[LDA] HfSnO₄ (Cmmm, orthorhombic) (remark: without LO-TO splitting): top zone-centre optical mode = 781 cm^-1
[PBE] aluminum nitride (Fm3̄m, cubic) (remark: without LO-TO splitting): top zone-centre optical mode = 437 cm^-1; vs measured: AlN (F-43m): highest zone-centre phonon = 646 cm⁻¹ (film, infrared spectroscopic ellipsometry)
[PET-OMat-S (machine-learned potential)] cubic indium(III) nitride, -1% isotropic strain within the (001) plane (remark: without LO-TO splitting): top zone-centre optical mode = 446 cm^-1; vs measured: InN (F-43m): highest zone-centre phonon = 457 cm⁻¹ (film, Raman scattering)
[MACE-MPA-0 (machine-learned potential)] In2S3 (R-3c), +0.8% biaxial strain in the (0001) plane (remark: without LO-TO splitting): top zone-centre optical mode = 305 cm^-1; vs measured: unstrained In2S3 (beta, I41/amd): highest zone-centre phonon = 368 cm⁻¹ (300 K, Raman)
[SevenNet-l3i5 (machine-learned potential)] MgCdZn2Se4 (Amm2) (remark: without LO-TO splitting): top zone-centre optical mode = 277 cm^-1
[MACE-MPA-0 (machine-learned potential)] CaZnAsBr (R3m) (remark: doubtful: it relaxed to a cell whose proportions differ from the given one's by over 8%; without LO-TO splitting): top zone-centre optical mode = 242 cm^-1
[PET-MAD-S 1.6 (machine-learned potential)] Ta₃NbC₄ (I4/mmm, tetragonal) (remark: without LO-TO splitting): top zone-centre optical mode = 610 cm^-1
[PET-OMat-S (machine-learned potential)] Zr₃Ag₃Zn₂ (Pmm2, orthorhombic) (remark: without LO-TO splitting): top zone-centre optical mode = 199 cm^-1
[PBE] NiCuAl₂ (P4/mmm, tetragonal) (remark: without LO-TO splitting): top zone-centre optical mode = 351 cm^-1
[MACE-MPA-0+D3(BJ) (machine-learned potential)] BeCd₄Zn₃Se₈ (Pm, monoclinic) (remark: without LO-TO splitting): top zone-centre optical mode = 477 cm^-1
[WC] tetragonal hafnia, +1% isotropic strain within the (110) plane (remark: without LO-TO splitting): top zone-centre optical mode = 665 cm^-1; vs measured: unstrained HfO2 (P21/c): highest zone-centre phonon = 773 cm⁻¹ (Raman scattering)
[r²SCAN] fluorite zirconium dioxide (remark: without LO-TO splitting): top zone-centre optical mode = 574 cm^-1; vs measured: ZrO2 (monoclinic, P21/c): highest zone-centre phonon = 753 cm⁻¹ (powder, Raman spectroscopy)
[PBEsol] RuTi (Pm3̄m, cubic), same cell size and shape as RuZr (remark: without LO-TO splitting): top zone-centre optical mode = 131 cm^-1
[PBE] Sr2HfTiO6 (Amm2) (remark: without LO-TO splitting): top zone-centre optical mode = 751 cm^-1
[r²SCAN] K2PtCl4 (P4/mmm) (remark: without LO-TO splitting): top zone-centre optical mode = 329 cm^-1; vs measured: highest zone-centre phonon = 333 cm⁻¹ (vibrational spectroscopy)
[GFN1-xTB (tight binding)] TiGa₃N₄ (Pm3̄m, cubic) (remark: without LO-TO splitting): top zone-centre optical mode = 416 cm^-1
[MACE-MPA-0 (machine-learned potential)] lithium yttrium bromide (Fm3̄m, cubic) (remark: without LO-TO splitting): top zone-centre optical mode = 219 cm^-1
[MACE-MPA-0+D3(BJ) (machine-learned potential)] ZnScAlO₄ (Imma, orthorhombic) (remark: without LO-TO splitting): top zone-centre optical mode = 671 cm^-1
[SevenNet-l3i5 (machine-learned potential)] TiCoIr (Imma, orthorhombic) (remark: without LO-TO splitting): top zone-centre optical mode = 326 cm^-1
[PBE] Na₄LiBr₅ (I4/mmm, tetragonal), -1% axial strain in the [001] direction (remark: without LO-TO splitting): top zone-centre optical mode = 240 cm^-1
[rigid-ion Morse (force field)] MgZnO2 (R-3m), -1% uniaxial strain along [1-100] (remark: without LO-TO splitting): top zone-centre optical mode = 710 cm^-1
[LDA] SnO, sheet (remark: doubtful: the cell may not be fully relaxed; without LO-TO splitting): top zone-centre optical mode = 591 cm^-1
[PBE] InTe (Fm-3m), -3% uniaxial strain along [001] (remark: without LO-TO splitting): top zone-centre optical mode = 112 cm^-1
[PBE] TaAl (P4/mmm, tetragonal), +2% [001] uniaxial strain, lateral dimensions fixed (remark: without LO-TO splitting): top zone-centre optical mode = 273 cm^-1
[PET-OMat-S (machine-learned potential)] Mg5Zn3S7Se (P3m1) (remark: without LO-TO splitting): top zone-centre optical mode = 393 cm^-1
[PBE] half-Heusler yttrium palladium bismuthide, +3% axial strain in the [110] direction (remark: without LO-TO splitting): top zone-centre optical mode = 152 cm^-1
[r²SCAN] iridium dioxide (P4₂/mnm, tetragonal), -3% [110] uniaxial strain, lateral dimensions fixed (remark: without LO-TO splitting): top zone-centre optical mode = 837 cm^-1; vs measured: unstrained IrO2 (rutile, P42/mnm): highest zone-centre phonon = 752 cm⁻¹ (Raman scattering)
[PBEsol] In₃PAs₂ (P3m1, trigonal) (remark: without LO-TO splitting): top zone-centre optical mode = 305 cm^-1
[PET-OMat-S (machine-learned potential)] Pt₃NiGeSi₃ (Pm, monoclinic) (remark: without LO-TO splitting): top zone-centre optical mode = 381 cm^-1
[PBEsol] MgZnSe₂ (R3̄m, rhombohedral), -1% axial strain in the [0001] direction (remark: without LO-TO splitting): top zone-centre optical mode = 274 cm^-1
[r²SCAN] AlBNSb (R3m, rhombohedral) (remark: without LO-TO splitting): top zone-centre optical mode = 791 cm^-1
[GFN1-xTB (tight binding)] SnSi₃ (R3m, rhombohedral), -3% axial strain in the [0001] direction (remark: without LO-TO splitting): top zone-centre optical mode = 484 cm^-1